Crystal & Symmetry & Case & Method & Remark & Result & experiment \\
\hline
PtRhAl2 & Fm-3m & - & PET-OMAD-S (machine-learned potential) & doubtful: the cell is unstable against strain in DFT & elastic constant C11 114.5 GPa; elastic constant C12 230.8 GPa; elastic constant C44 100.8 GPa & - \\
SrPd2Zn & R-3m & - & WC & - & electronic DOS in a window of about ±0.2 eV centered on the Fermi energy 0.344 states/eV per atom; mean magnitude of the group velocity on the Fermi surface 6.933 10⁵ m/s & - \\
NaAg2AlCl6 & R3 & - & DFT-PBEsol & - & E_f -1.17 eV per atom & - \\
Ba2SH2 & P-3m1 & at 8 GPa & DFT-r2SCAN & - & lattice parameter along the a axis 4.260 Å; lattice constant c 6.996 Å; crystal density 4.663 g/cm3; mean nearest-neighbour distance 2.656 Å; ⟨d⟩ from the S site to its 6 NNs 3.050 Å & - \\
Nb4N4S3O & P1 & - & MACE-MPA-0 (machine-learned potential) & - & E_f -0.92 eV per atom & - \\
NiAlGe & F-43m & - & DFT-HSE06 & - & electronic DOS in a window of about ±0.2 eV centered on the Fermi energy 0.272 states/eV per atom; mean magnitude of the group velocity on the Fermi surface 11.20 10⁵ m/s & - \\
K2TaBiO6 & Fm-3m & - & TM & - & average volume per atom 13.7 Å^3/atom & - \\
BaPdAg2 & R-3m & - & DFT-r2SCAN & - & E_f -0.27 eV per atom & - \\
MgScHf & P4/nmm & - & DFT (LDA) & - & electronic DOS in a window of about ±0.2 eV centered on the Fermi energy 0.939 states/eV per atom & - \\
LiSc2NbO6 & R3 & - & evGW@r2SCAN & - & theoretical band gap 6.54 eV & - \\
Ga3AlN2P2 & Cm & - & PET-OMAD-S (machine-learned potential) & - & lowest optical phonon frequency at Γ (imaginary shown as negative) 77.64 cm^-1 & - \\
Hf2Pd & I4/mcm & - & DFT-HSE06 & - & theoretical band gap 0.00 eV & - \\
CsAuBr6 & R-3 & - & r2SCAN+D3(BJ)-ATM & - & lowest optical phonon frequency at Γ (imaginary shown as negative) 41.17 cm^-1 & - \\
KAuCl2 & P6_3/mmc & - & AM05 & - & lowest optical phonon frequency at Γ (imaginary shown as negative) 10.97 cm^-1 & - \\
BaSr2S3 & P-3m1 & - & r2SCAN+D3(BJ) & - & theoretical band gap 2.68 eV & - \\
palmierite-type strontium orthovanadate & - & +1.5% (10-10) biaxial strain & DFT-r2SCAN & - & lattice parameter along the a axis 5.571 Å; lattice constant c 20.42 Å; crystal density 4.408 g/cm3; mean nearest-neighbour distance 1.892 Å; minimum distance from V to its nearest neighbors 1.698 Å; maximum first-shell bond length around vanadium 1.717 Å & unstrained Sr3V2O8 (R-3m): a = 5.619, c = 20.105 Å (powder, 295 K, combined X-ray and neutron Rietveld refinement) \\